DFT results

Task: estimate the DFT-r2SCAN result for Ag3PO4 in R3c.
Answer: computed band-gap energy 1.0 eV

Q: What does DFT-HSE06 give for the (100) facet of IrB2 (iridium diboride) in Pmmn (d_slab = 6.3 Å)?
A: The computed band-gap energy is 0.0 eV.

Task: estimate the DFT-HSE06 result for the (001) surface of WCo8 in I4/mmm (5.2 Å film).
Answer: computed band-gap energy 0.0 eV

Task: estimate the DFT-PBEsol result for Cr3Co in Pm-3n.
Answer: computed band-gap energy 0.0 eV

Q: What does DFT (LDA) give for the (11-20) facet of Ir-Co-Ni compound IrCo3Ni in R3m (d_slab = 3.8 Å)?
A: The computed band-gap energy is 0.0 eV.

Q: What does DFT-HSE06 give for a (110)-oriented slab of Hf-Rh-Cu compound Hf3RhCu2 (t_film ≈ 9 Å, surface ∥ parent {110}_cubic, outermost Cu → Ni)?
A: The computed band-gap energy is 0.0 eV.

Q: What does HSE12 give for Hg2Mg4SSe5 in Cm?
A: The computed band-gap energy is 2.3 eV.

Q: What does DFT-HSE06 give for the (110) facet of Au-Ag-Al compound Au5Ag4Al in P4/mmm (d_slab = 6.2 Å)?
A: The computed band-gap energy is 0.0 eV.

Task: estimate the DFT (LDA) result for the wolframite-type scandium niobate(110) surface in P2/c (d_slab = 11.0 Å).
Answer: computed band-gap energy 2.9 eV
In the lab, ScNbO4 (P2/c) shows an optical gap of 4.8 eV (from a fit with excitons, not a Tauc plot, at room temperature, by diffuse reflectance, on a powder).

Q: What does DFT-r2SCAN give for the (001) surface of BaSiO3 in P212121 (12.4 Å film)?
A: The computed band-gap energy is 4.6 eV.

Task: estimate the DFT-HSE06 result for a (110)-oriented slab of scandium copper sulfide (Sc2CuS) (about 10 Å thick, orientation given in the ordered crystal's axes, with yttrium in place of the outermost scandium).
Answer: computed band-gap energy 0.0 eV

Task: estimate the PBE0 result for cesium gold iodide (Cs3Au2I) in C2/c.
Answer: computed band-gap energy 4.1 eV